{"compound": "2H-SnS2", "space_group": "P-3m1", "system": "under -1.6% of biaxial strain in the (0001) plane", "method": "PBE+D3(BJ)", "lattice constant a [angstrom]": 3.609, "c [angstrom]": 5.887, "experimental value": "unstrained SnS2 (trigonal layered, P-3m1): a = 3.646, c = 5.893 Å (single crystal, single-crystal XRD)"}
{"compound": "YSi2NbO8", "space_group": "I-4m2", "method": "HSE06 hybrid DFT", "calculated maximum bandgap in the neighbourhood of the Fermi energy [eV]": 4.082, "calculated energy of the lowest unoccupied state relative to the highest occupied state [eV]": 4.082}
{"compound": "Zn2CdMg3O6", "space_group": "P1", "method": "DFT (PBEsol)", "V/N [A^3/atom]": 12.5}
{"compound": "Ti3SnSe8", "space_group": "P-3m1", "system": "sheet, 1 layer", "method": "PBE+D3(BJ)", "cleavage energy Ecl [J/m^2]": 0.48}